Computed values

Rh2Sc3Mg3 (space group P-62m, no. 189) by LDA => DOS within ~0.2 eV of E_F 0.694 states/eV per atom
SrCuIn2Sn (space group I4mm), on the lattice of SrAgIn2Sn by PBEsol => DOS within ~0.2 eV of E_F 0.233 states/eV per atom, Drude ħω_p (rms average over x, y and z) 4.104 eV, ab-plane unscreened plasma frequency 4.734 eV, ω_p ∥ c 2.389 eV, direction-averaged ρλ 27.01 10⁻¹⁶ Ω m², ρλ figure of merit for basal-plane transport 20.57 10⁻¹⁶ Ω m²
AuZrGe2 (space group P4/nmm, no. 129) by OFR2 => DOS within ~0.2 eV of E_F 0.412 states/eV per atom
CuAl2Se4 (space group P-42m) by mBEEF => DOS within ~0.2 eV of E_F 0.624 states/eV per atom
rock-salt ZrN (space group Fm-3m), -1.5% uniaxial strain along [111] by r2SCAN => DOS within ~0.2 eV of E_F 0.321 states/eV per atom, average Fermi velocity 10.35 10⁵ m/s, Drude ħω_p (rms average over x, y and z) 8.877 eV, ab-plane unscreened plasma frequency 8.889 eV, ω_p ∥ c 8.853 eV, direction-averaged ρλ 6.754 10⁻¹⁶ Ω m² [experiment: ZrN (Fm-3m): plasma energy 8.07 eV (film, 295 K, Drude-Lorentz fit to published optical spectra), plasma energy 7.35 eV (film, 295 K, Drude-Lorentz fit to published optical spectra), plasma energy 7.66 eV (film, 295 K, Drude-Lorentz fit to published optical spectra)]
TiScN (space group P-6m2, no. 187), same cell size and shape as ScZrN by LDA => DOS within ~0.2 eV of E_F 0.651 states/eV per atom
CrGa2Se4 (space group P-3m1), on the lattice of CrGa2S4 by TM => DOS within ~0.2 eV of E_F 0.484 states/eV per atom, spin polarization around the Fermi energy 49.87 %, largest local spin magnetic moment μ_spin 3.201 μB
PtRh2Zn (space group I4/mmm, no. 139) by AM05 (remark: doubtful: the average over energy may be far from the value at the Fermi level itself, and can even change the other way) => DOS within ~0.2 eV of E_F 1.051 states/eV per atom
Ta2Se (space group P4/nmm, no. 129) by HSE06+D3(BJ) => DOS within ~0.2 eV of E_F 0.356 states/eV per atom
niobium monoxide (space group Pm-3m, no. 221), +1% axial strain in the [111] direction by OFR2 => DOS within ~0.2 eV of E_F 0.364 states/eV per atom, energy relative to the unstrained structure 1.064 meV atom⁻¹, uniaxial normal stress (compression negative) 2.952 GPa
RhIr3 (space group Cmmm) by HSEsol+SOC => DOS within ~0.2 eV of E_F 0.765 states/eV per atom, average Fermi velocity 7.016 10⁵ m/s
CrV5 (space group P4/mmm, no. 123) by AM05 => DOS within ~0.2 eV of E_F 1.530 states/eV per atom
Ni2YCaAs2 (space group P-3m1, no. 164) by HSE03+SOC => DOS within ~0.2 eV of E_F 0.216 states/eV per atom
PdSe2F (space group C222_1, no. 20) by HISS => DOS within ~0.2 eV of E_F 0.285 states/eV per atom
GaAgIrTi (space group F-43m, no. 216) by r2SCAN => DOS within ~0.2 eV of E_F 0.799 states/eV per atom, average Fermi velocity 3.049 10⁵ m/s, Drude ħω_p (rms average over x, y and z) 3.907 eV, direction-averaged ρλ 11.15 10⁻¹⁶ Ω m²
V2TiSi6 (space group C222, no. 21), same cell size and shape as TiNb2Si6 by r2SCAN => DOS within ~0.2 eV of E_F 0.346 states/eV per atom
RuVNb (space group I4mm, no. 107) by LDA => DOS within ~0.2 eV of E_F 0.890 states/eV per atom, average Fermi velocity 3.955 10⁵ m/s
NiPtLaSi (space group R3m, no. 160), same cell size and shape as LaPtNiAl by PBEsol => DOS within ~0.2 eV of E_F 0.505 states/eV per atom, average Fermi velocity 5.507 10⁵ m/s, Drude ħω_p (rms average over x, y and z) 4.974 eV, ab-plane unscreened plasma frequency 5.591 eV, ω_p ∥ c 3.420 eV, direction-averaged ρλ 12.29 10⁻¹⁶ Ω m²
barium disilicide (space group C2/m, no. 12) by MS0 => DOS within ~0.2 eV of E_F 0.320 states/eV per atom, ΔE relative to P-3m1 88.65 meV atom⁻¹
NiCoTe2O2 (space group P4mm, no. 99) by PBEsol => DOS within ~0.2 eV of E_F 0.646 states/eV per atom, spin polarization around the Fermi energy 4.79 %, isotropic shear modulus μ (Hill approximation) 21.64 GPa, polycrystalline Young's modulus (Hill) 60.71 GPa, elastic stiffness coefficient c11 218.3 GPa, elastic stiffness coefficient c12 76.46 GPa
BiSnIn2Ag (space group P3m1, no. 156) by LDA => DOS within ~0.2 eV of E_F 0.488 states/eV per atom
CuLaCa2 (space group P4mm, no. 99) by PBEsol+SOC => DOS within ~0.2 eV of E_F 1.292 states/eV per atom
Ga4Ta2Zr (space group I4/mmm, no. 139) by MS2 => DOS within ~0.2 eV of E_F 0.241 states/eV per atom
ZnMgTi2La4N2 (space group I4/mmm, no. 139) by r2SCAN => DOS within ~0.2 eV of E_F 0.674 states/eV per atom, spin polarization around the Fermi energy 29.20 %, largest local spin magnetic moment μ_spin 0.739 μB